Calculated properties

| crystal | space group | theory | calculated energy gap [eV] | lab value |
|---|---|---|---|---|
| Li2Ga2SSe3 | #5 | HSE06 | 3.4 | - |
| AlH3 | R-3c | DD-PBE0 | 4.0 | optical gap 3.72 eV (powder, UV-vis diffuse reflectance absorption edge) |